Calculated properties

Formula  Symmetry  Case  Theory  Remark  Result  measured
tetragonal Cl2Cs2F4Pt  I4/mmm  under uniaxial strain of -2% in the [001] direction  r2SCAN+SOC  -  calculated smallest direct gap 2.110 eV  -
trigonal La2PPt2Sb  P3m1  -  AM05  -  density of states within about 0.2 eV of the Fermi level 0.418 states/eV per atom  -
tetragonal Ca4PbTe5  I4/mmm  at a pressure of 2 GPa  r2SCAN  -  static dielectric constant 21.2  -
Na2Au2Se3S  Amm2  -  r2SCAN  -  volume 23.8 Å³/atom  -
tetragonal BiHf2Nb  P4/mmm  -  PET-OMat-S (machine-learned potential)  -  volume 21.8 Å³/atom  -
trigonal AlAs4Sb3  P3m1  -  PET-OMAD-S (machine-learned potential)  -  volume 31.8 Å³/atom  -
monoclinic PS2Sb2  C2/m  -  r2SCAN+D3(BJ)  -  hole mass (harmonic mean over directions) 0.372 m_e; highest zone-centre vibration of the computed cell 448.9 cm⁻¹  -
CdCN2  R-3m  +0.8% biaxial strain in the (11-20) plane  TM  -  energy relative to the unstrained cell 0.875 meV/atom; mean in-plane stress, positive in tension 1.436 GPa  -
Si2GeSn  Fmm2  +1% uniaxial strain along [001]  GFN1-xTB (tight binding)  -  volume 26.0 Å³/atom  -
CoSnCl2F4  P-1  -  PBEsol  doubtful  lattice constant a 5.389 Å; lattice constant b 5.762 Å; lattice constant c 5.951 Å  -
ZB gallium arsenide  -  under uniaxial strain of +4.5% in the [001] direction  r2SCANh  -  calculated band gap 1.13 eV  unstrained GaAs (zincblende, F-43m): band gap 1.43 eV
hexagonal HfN6Ta2V3  P-6m2  -  PET-OMat-S (machine-learned potential)  -  volume 9.9 Å³/atom  -
NiCo  Pm-3m  -  PET-OMat-S (machine-learned potential)  -  volume 10.9 Å³/atom  -
cubic perovskite BaRuO3  Pm-3m  -  LDA (VWN)  doubtful  magnetic moment 0.12 μB/atom  saturation moment per atom 0.16 μB (3C cubic perovskite)
monoclinic GeSi3  Cc  under uniaxial strain of +3% in the [100] direction  PET-OMat-S (machine-learned potential)  -  volume 19.4 Å³/atom  -
rhombohedral Se5Sn3Te  R3  -  r2SCAN+rVV10  -  lattice constant a 6.712 Å; lattice constant c 19.00 Å; density 5.902 g/cm³; mean distance to the nearest neighbour 2.733 Å; shortest distance from Sn to its first shell of neighbours 2.711 Å; longest distance from Sn to its first shell of neighbours 2.901 Å  -
trigonal ZnSe (zinc selenide)  P3m1  under biaxial strain of +1% in the (0001) plane  vdW-DF-cx  -  volume 23.7 Å³/atom  unstrained ZnSe (F-43m): volume 22.55 Å³/atom (diffraction)
Pd5GaSe  P4/mmm  -  HSE06  -  calculated band gap 0.00 eV  -
tetragonal Au2Ba4O8Sr  I4/mmm  -  r2SCAN  -  lattice constant a 8.554 Å; lattice constant c 6.987 Å; density 7.528 g/cm³; mean distance to the nearest neighbour 2.267 Å; mean distance from O to its nearest neighbour 2.046 Å  -
orthorhombic AuMo  Pmmn  -  PBEsol  -  density of states within about 0.2 eV of the Fermi level 0.648 states/eV per atom; mean Fermi velocity 4.283 10⁵ m/s  -
tetragonal LaN3Zr2  I4/mmm  -  PBEsol  -  lowest optical phonon at the zone centre (negative if imaginary) -200.1 cm⁻¹  -
tetragonal NbSi4Ta5  P4/m  -  PET-OMat-S (machine-learned potential)  -  shear modulus (Hill average) 102.9 GPa; Young's modulus (Hill average) 263.5 GPa; highest zone-centre vibration of the computed cell 443.9 cm⁻¹; energy of mixing from Nb3Si2 and Ta3Si2 in the P4/mbm structure 11.40 meV/atom; Poisson's ratio (Hill average) 0.280; longitudinal speed of sound in a polycrystal 5.393 km/s  -
tetragonal GeIn2S  I-42d  -  HSE06  -  volume 27.9 Å³/atom  -
Mg2Zn2STe3  Cm  -  PBEsol  -  formation energy -0.69 eV/atom  -